Computed values

crystal & symmetry & system & method & remark & result & observed \\
\hline
K2MgSnS4 & No. 121 & at the lattice parameters of K2MgGeS4 & r²SCAN+D3(BJ)-ATM & without LO-TO splitting & top zone-centre optical mode 397 1/cm & - \\
Ru5Ni & No. 187 & at p = 10 GPa & GGA-PBEsol & without LO-TO splitting & top zone-centre optical mode 297 1/cm & - \\
SrCuNiP2 & No. 119 & - & PET-OMat-S (machine-learned potential) & - & G_VRH 60.00 GPa; polycrystalline Young's modulus (Hill) 147.7 GPa; elastic constant C11 178.2 GPa; elastic constant C12 48.84 GPa; elastic constant C13 59.27 GPa; elastic constant C33 135.2 GPa & - \\
ordered Ca2Sb0.5As0.5 & No. 123 & - & PET-OMat-S (machine-learned potential) & without LO-TO splitting & top zone-centre optical mode 202 1/cm & - \\
LaLuCo2Si2 & No. 74 & -1.2% uniaxial deformation along [100] & GGA-PBEsol & doubtful: two programs disagree under PBEsol & uniaxial normal stress (compression negative) -1.549 GPa & - \\
ZrPt2S2Se4 & No. 156 & applied [11-20]–[1-100] shear of +4.5% & rVV10 & - & lowest zone-centre optic mode frequency (negative when imaginary) 23.63 1/cm & - \\
MgHfN2 & No. 166 & - & DFT-LDA & - & formation energy per atom -1.82 eV/atom & - \\
Sn3PbO8 & No. 6 & - & SevenNet-0 (machine-learned potential) & - & cell volume per atom 12.6 A^3/atom & - \\
RbAgAsCl6 & No. 5 & - & optB88-vdW & doubtful: the average over energy may be far from the value at the Fermi level itself, and can even change the other way & electronic DOS in a window of about ±0.2 eV centered on the Fermi energy 0.549 states/eV per atom & - \\
Ti2Nb2N3 & I4/mmm & - & r2SCAN meta-GGA & - & formation energy per atom -1.49 eV/atom & - \\
Ga2SnGeSe2 & Cm & - & rVV10 & - & density 4.892 g/cm3; mean NN distance 2.552 Å; average nearest-neighbor distance around Ge (CN = 4) 2.562 Å; average nearest-neighbor distance around Sn (CN = 4) 2.612 Å & - \\
AlLaRu2Ge2 & No. 99 & - & r2SCAN meta-GGA & - & ρ0 × λ (∥ c) 12.96 10⁻¹⁶ Ω m² & - \\
Ag2O3 & No. 43 & - & GGA-PBEsol & doubtful: two programs disagree under PBEsol & formation energy per atom -0.08 eV/atom & formation enthalpy 33.9 kJ/mol, or 0.0703 eV/atom (298 K) \\
GeSi6C & No. 156 & - & BEEF-vdW & - & formation energy per atom 0.26 eV/atom & - \\
ordered ZrTa0.5Nb0.5O4F & No. 3 & - & GGA-PBEsol & - & G_VRH 68.38 GPa; polycrystalline Young's modulus (Hill) 179.2 GPa; highest Γ-point phonon frequency of the simulation cell 893.1 1/cm; mixing energy relative to ZrNbO4F and ZrTaO4F in the P2221 structure 0.336 meV per atom; Poisson's ratio (Voigt–Reuss–Hill average) 0.311; longitudinal acoustic velocity (polycrystalline average) 6.663 km/s & - \\
KHg2InSe4 & No. 23 & - & vdW-DF3-opt2 & - & formation energy per atom -0.52 eV/atom & - \\
PdMn7 & Fm-3m & - & r2SCAN meta-GGA & doubtful; without LO-TO splitting & top zone-centre optical mode 289 1/cm & - \\
calcite CaCO3 & No. 167 & - & PET-MAD-S 1.6 (machine-learned potential) & - & cell volume per atom 12.3 A^3/atom & volume 12.27 Å³/atom (diffraction) \\
LaScS3 & Cmcm & - & r2SCAN meta-GGA & without LO-TO splitting & top zone-centre optical mode 357 1/cm & - \\
LaZnSi & No. 187 & biaxially strained by +3% in the (0001) plane & r²SCAN+rVV10 & - & calculated VBM–CBM gap 0.00 eV & - \\
CaRhAl & P-62m & - & HSE06 hybrid DFT & - & formation energy per atom -0.70 eV/atom & - \\
Nb2PtAl3 & No. 65 & - & PET-OMat-S (machine-learned potential) & - & lowest zone-centre optic mode frequency (negative when imaginary) 81.44 1/cm & - \\
AgInSe2 & R-3m & +0.75% uniaxial strain along [1-100] & DFT-LDA & - & electronic DOS in a window of about ±0.2 eV centered on the Fermi energy 0.359 states/eV per atom; average vF 4.238 10⁵ m/s; strain energy Es 0.279 meV per atom; uniaxial normal stress (compression negative) 0.584 GPa & - \\
VAu & No. 129 & at the lattice parameters of TiAu & PBEsol+DMFT & - & max. long-lived d moment (PM state) 0.991 μ_B; maximum instantaneous local moment of a d shell 2.190 μ_B; quasiparticle mass renormalization 2.063 & - \\
ScBiS3 & No. 11 & - & PBE0 & - & bulk elastic modulus 34 GPa & - \\
NiGaP & No. 216 & - & DFT-LDA & - & formation energy per atom -0.40 eV/atom & - \\
RbBe2F5 & No. 5 & - & GGA-PBEsol & - & G_VRH 13.33 GPa; polycrystalline Young's modulus (Hill) 32.03 GPa; Poisson's ratio (Voigt–Reuss–Hill average) 0.201; longitudinal acoustic velocity (polycrystalline average) 3.534 km/s; vt (polycrystal) 2.161 km/s & - \\
In4SnS3 & No. 139 & at the lattice parameters of In4GeS3 & GGA-PBEsol & - & lowest zone-centre optic mode frequency (negative when imaginary) 34.16 1/cm & - \\
CdCuSb & F-43m & - & HSE06 hybrid DFT & - & electronic DOS in a window of about ±0.2 eV centered on the Fermi energy 0.253 states/eV per atom; average vF 9.142 10⁵ m/s & - \\
2H-WSe2 & No. 194 & - & PET-OMAD-S+D3(BJ) (machine-learned potential) & - & cell volume per atom 18.8 A^3/atom & volume 20.26 Å³/atom (diffraction) \\
Bi2O2S & No. 164 & biaxially strained by -1% in the (0001) plane & DD-r²SCANH & - & calculated VBM–CBM gap 2.42 eV & - \\
Mo2Ti3Mn & No. 166 & at the lattice parameters of Ta2Ti3Mn & SCAN+rVV10 & - & electronic DOS in a window of about ±0.2 eV centered on the Fermi energy 0.981 states/eV per atom & - \\